Calculated properties

Compound; Symmetry; Case; Functional; Result; measured
rhombohedral LuAgOSe; #166; -; r2SCAN+rVV10; magnetic moment per atom 0.00 μB per atom; -
monoclinic Ge₃As₂; #12; -; r²SCAN; magnetic moment per atom 0.00 μB per atom; -
FePSe3; R-3; -; r2SCAN+rVV10; magnetic moment per atom 0.00 μB per atom; -
tetragonal Y₂ScGe₂; #127; -; r²SCAN; V/N 22.9 Å^3/atom; -
spinel Co₂TiO₄; #227; -; r2SCAN+U; formation energy from the elements -2.13 eV/atom; formation enthalpy -1447 kJ/mol (298 K)
tetragonal EuMo₂Si₂C; #123; -; r²SCAN; bulk modulus B_0 164 GPa; -
TiBeSi2; P4/nmm; -; r²SCAN; V/N 12.7 Å^3/atom; -
monoclinic AgPS₃; #12; -; r²SCAN; ion-clamped dielectric constant (r²SCAN) 5.63; -
triclinic Cs₅MnO₄; #2; -; r²SCAN; "maximum local moment m_max 2.98 μ_B; μ_0M 0.00 T; energy gain of the FM state over the most stable alternative spin configuration -44 meV per magnetic atom"; -
hexagonal Tl₂O; #186; -; r2SCAN+rVV10; magnetic moment per atom 0.00 μB per atom; -
cubic perovskite NaNbO₃; -; compare: structure; PBEsol; "PBEsol equilibrium volume 12.27 Å^3/atom; E_f (PBEsol) -2.533 eV/atom"; "volume 12.24 Å³/atom (diffraction); NaNbO3 (Pbcm): formation enthalpy -1315.9 kJ/mol, or -2.7277 eV/atom (298 K)"
orthorhombic Ba₂Lu₂S₅; #36; -; r2SCAN+rVV10; "density ρ 5.46 g/cc; formation energy with respect to competing phases 78 meV atom⁻¹; cohesive energy 5.60 eV/atom"; -